DFT results

| Formula | Symmetry | Case | Method | Remark | Result | measured |
|---|---|---|---|---|---|---|
| Mg2ZnO3 | P-3m1 | (10-10) surface, 10.4 Å film | PBEsol | - | surface energy 2.7 J/m2 | - |
| rhombohedral Ge3Si3N8 | R3, rhombohedral | neutral H interstitial (H_i), 28-atom host supercell, chemical potentials taken from the elemental phases | PBE | doubtful: it includes the strain energy of another functional's geometry | formation energy 2.6 eV | - |
| hexagonal VSe(11-20) surface | P63/mmc, hexagonal | 3.6 Å thick film | PW91 | not the ground state | work function 4.5 eV | - |
| cubic MnIn2O4 | Fd-3m, cubic | - | PBE | not the ground state | magnetic moment 0.7 μB/atom | - |
| orthorhombic SrAg2 | Imma, orthorhombic | - | PBE | - | lattice constant a 4.864 Å; lattice constant b 7.778 Å; lattice constant c 8.358 Å; density 6.372 g/cm³; mean distance to the nearest neighbour 3.005 Å; shortest distance between two atoms 2.832 Å | a = 4.817, b = 7.71, c = 8.263 Å (diffraction, on the paper's own axes) |
| trigonal InGaSeTe | P3m1, trigonal | nanosheet, 2 monolayers | LDA | doubtful | electron affinity 4.4 eV | - |
| La2O3 | P6/mmm | N substituting for O, 1 in 18 | PBE | - | lattice constant a 6.392 Å; lattice constant c 3.298 Å; mean distance from the doped site to its 4 nearest neighbours 2.522 Å; change in volume per atom 0.784 % | - |
| monoclinic Cs2O6BrCl | Cm, monoclinic | - | PBEsol | - | static dielectric constant 6 | - |
| mohite (Cu2SnS3) | - | (010) surface plane, 17.1 Å thick film | HSE06 | - | electron affinity 4.7 eV | - |
| monoclinic Bi3SbSe3Te3 | Pm, monoclinic | nanosheet, number of layers: 1 | LDA | - | electron effective mass 0.10 m_e | - |
| tetragonal HfTiO4 | I-4m2, tetragonal | - | SevenNet-0+D3(BJ) (machine-learned potential) | - | volume 13 Å³/atom | - |
| LaZn2 | Imma | (110) surface, 5.9 Å film | PBEsol | - | density of states within about 0.2 eV of the Fermi level 0.836 states/eV per atom | - |
| CaC2-type BaO2(001) surface | - | 10.3 Å thick film | r²SCAN | - | electron affinity 1.8 eV | - |
| Fe8Co4Ni3Pd | Pmm2 | - | PET-OMat-S (machine-learned potential) | - | shear modulus (Hill average) 42.85 GPa; Young's modulus (Hill average) 117.3 GPa; highest zone-centre vibration of the computed cell 289.4 cm⁻¹; Poisson's ratio (Hill average) 0.369; longitudinal speed of sound in a polycrystal 4.898 km/s; transverse speed of sound in a polycrystal 2.232 km/s | - |
| L10 NiFe(110) surface | P4/mmm, tetragonal | 10.5 Å thick film | PBE | - | density of states within about 0.2 eV of the Fermi level 0.847 states/eV per atom; spin polarisation near the Fermi level -60.45 %; largest spin moment on one atom 2.934 μB | - |
| trigonal Pt5S2Se8 | P-3m1, trigonal | neutral Pt-on-Se antisite (Pt_Se) (site 2 of 4), supercell size: 45 atoms | r²SCAN | - | density of states within about 0.4 eV of the Fermi level 0.178 states/eV per atom | - |